Q: What does HSE give for orthorhombic La$_{2}$GeI$_{2}$ [#59]?
A: The computed band gap is 0.3 eV.

Q: What does HSE give for monoclinic Tl$_{3}$TaO$_{4}$ [#4]?
A: The computed band gap is 3.8 eV.

In experiments on PbBiO2Br (anti-ThCr2Si2 type), the band gap is 2.47 eV.
Task: estimate the HSE result for tetragonal PbBiO$_{2}$Br [#107].
Answer: computed band gap 2.6 eV

Task: estimate the r2SCANh result for monoclinic MnVCl$_{5}$ [#12].
Answer: computed band gap 1.9 eV

Task: estimate the GW (G0W0@HSE06) result for tetragonal Rb$_{2}$PdH$_{2}$ [#139].
Answer: computed band gap 2.5 eV

Task: estimate the HSE result for tetragonal Sr$_{3}$GeO$_{5}$ [#130].
Answer: computed band gap 4.6 eV

In experiments on SrGa2Te4 (I4/mcm), the band gap is 0.93 eV (powder, 295 K, diffuse reflectance).
Q: What does HSE give for tetragonal SrGa$_{2}$Te$_{4}$ [#97]?
A: The computed band gap is 0.9 eV.

Task: estimate the HSE result for rhombohedral NaY$_{2}$CuS$_{4}$ [#160].
Answer: computed band gap 2.4 eV

Task: estimate the HSE result for tetragonal Na$_{4}$Ba$_{2}$O(PO$_{4}$)$_{2}$ [#139].
Answer: computed band gap 4.8 eV

Q: What does HSE give for hexagonal Li$_{2}$SnSe$_{3}$ [#182]?
A: The computed band gap is 0.0 eV.

Task: estimate the r²SCAN result for tetragonal ordered Mg$_{0.25}$Zn$_{0.75}$Se [#121].
Answer: computed band gap 2.2 eV

In the lab, CuGaO2 (Pna21) shows a band gap of 1.47 eV (powder, diffuse reflectance absorption edge).
Task: estimate the HSE result for β-CuGaO$_{2}$.
Answer: computed band gap 1.6 eV

Q: What does HSE give for tetragonal BiCuOI$_{2}$ [#129]?
A: The computed band gap is 1.0 eV.

Q: What does r²SCAN give for monoclinic Na$_{14}$Bi$_{5}$ [#12]?
A: The computed band gap is 0.0 eV.

Q: What does r²SCAN give for Sc3SbTe3 [Amm2]?
A: The computed band gap is 0.0 eV.

Q: What does HSE give for monoclinic NaHSO$_{4}$·H$_{2}$O [#9]?
A: The computed band gap is 7.6 eV.